First-principles data

| crystal | symmetry | method | mean atomic volume [Å³/atom] | expt. |
|---|---|---|---|---|
| Na₂MnP₂ | Ibam | DFT (r2SCAN) | 21.1 | - |
| LaIrSi2 | Cmcm | DFT (PBE) | 19.6 | - |
| CaPtGa | Pnma | DFT (r2SCAN) | 19.8 | volume = 20.14 Å³/atom (diffraction) |
| Ag₇Br₉ | Imm2 | HSEsol | 26.1 | - |